| Compound | Space group | experiment | Theory | Remark | Index of refraction (n) | Birefringence δ |
|---|---|---|---|---|---|---|
| 3C-SiC | - | refractive index = 2.64 (β (zincblende)); SiC (6-layer polytype, P63mc): size of the birefringence = 0.043 (at 589 nm, Thibault's sodium-light value) | HSEsol | of the electrons alone, at long wavelengths | 2.53 | 0.000 |
| rock-salt YbS | Fm-3m | - | B3LYP | of the electrons alone, at long wavelengths | 2.42 | 0.000 |
| orthorhombic KClO4 | - | refractive index = 1.4717 | BLYP | of the electrons alone, at long wavelengths | 1.46 | 0.00469 |
| dysprosium gallium garnet (Dy3Ga5O12) | - | - | RPBE | of the electrons alone, at long wavelengths | 2.04 | 0.000 |
| YInO3 (yttrium indium oxide) | P63cm, No. 185 | - | LDA | of the electrons alone, at long wavelengths | 2.11 | 0.0348 |
| 1T-ZrS2 | - | refractive index = 1.74 (along c) | revPBE+D3 | of the electrons alone, at long wavelengths | 3.27 | 0.781 |
| wolframite-type MgWO4 | - | refractive index = 2.0478 (at 633 nm, middle principal value, prism coupler) | r²SCANh | of the electrons alone, at long wavelengths | 1.99 | 0.194 |
| ZnWO4 (zinc tungsten oxide) | P2/c, No. 13 | refractive index = 2.19 (single crystal, at 633 nm) | PBEsol | of the electrons alone, at long wavelengths | 2.33 | 0.166 |